Simulation summary

compound	system	method	remark	result	experimental value
perovskite SrTiO₃ with 1 Al substituting for Ti and 1 H interstitial per 8 formula units	minimum-energy configuration among those sampled, fully optimized, P1 symmetry, a ≤ b ≤ c in pseudocubic notation	DFT (PBEsol)	not checked against measurements	a 3.863 Å; unit cell parameter b 3.899 Å; lattice parameter c 3.902 Å; V/Z 58.78 Å³; mean metal–anion–metal bridging angle between octahedra 171.0 °; largest departure of a unit-cell angle from 90° 0.2 °	-
Hf₀.₅Zr₀.₅O₂ (polar orthorhombic Pca2₁) doped with Al on 6.25% of the cation sublattice and charge-balanced by vacancies on 1.56% of O sites	(001) film, εxx = εyy = 0%, single SQS cell (Hf₁₅Zr₁₅Al₂O₆₃)	r²SCAN+rVV10	not checked against measurements	lattice constant a 5.240 Å; b-axis lattice parameter 5.019 Å; lattice constant c 5.052 Å	-
Al-doped ferroelectric orthorhombic HfO₂ (Pca2_1, 12.5% of cation sites) with charge-compensating vacancies on 3.12% of the O sites and the dopants successively filling adjacent cation planes perpendicular to the a axis	no applied stress or strain, modeled with a Hf₂₈Al₄O₆₂ cell	HSE06 hybrid DFT	not checked against measurements; the polar phase is strongly distorted	lattice constant a 5.273 Å; b-axis lattice parameter 4.998 Å; lattice constant c 5.061 Å	-
La/Sb co-substituted rutile TiO₂ (1 La and 1 Sb per 8 f.u., each replacing one Ti)	lowest-energy arrangement identified, zero stress, space group C2, ideal rutile cell setting with a ≤ b	DFT (PBEsol)	not checked against measurements; the rutile cell is partly reconstructed; functionals give different forms of the rutile cell	a 4.736 Å; unit cell parameter b 4.736 Å; lattice parameter c 3.151 Å; V/Z 35.22 Å³; largest departure of a unit-cell angle from 90° 4.2 °	-
Ti₃SiC₂ MAX phase	-	r2SCAN meta-GGA	-	a 3.0669 Å; lattice parameter c 17.6801 Å	a = 3.067, c = 17.672 Å (312 MAX phase, hexagonal, 300 K, powder XRD)
In-substituted Al₀.₇₅Sc₀.₂₅N in the layered hexagonal phase, kept flat, with In at 12.5% cation-site occupancy	no applied stress, one SQS realization with cell contents Al₃₀Sc₁₂In₆N₄₈	r²SCAN+rVV10	not checked against measurements	lattice constant a 3.448 Å; lattice constant c 4.355 Å	-
wz-Al₀.₆₇Sc₀.₃₃N with a cation-site Ga concentration of 16.7%	(0001) film, εxx = εyy = -3%, single SQS cell (Al₂₄Sc₁₆Ga₈N₄₈)	DFT (PBEsol)	not checked against measurements	lattice constant a 3.175 Å; lattice constant c 5.215 Å	-
polar orthorhombic (Pca21) ZrO2 with Ce on 6.25% of the cation sites	stress-free, one quasi-random Zr30Ce2O64 cell	HSE06 hybrid DFT	not checked against measurements	lattice constant a 5.287 Å; b-axis lattice parameter 5.082 Å; lattice constant c 5.109 Å	-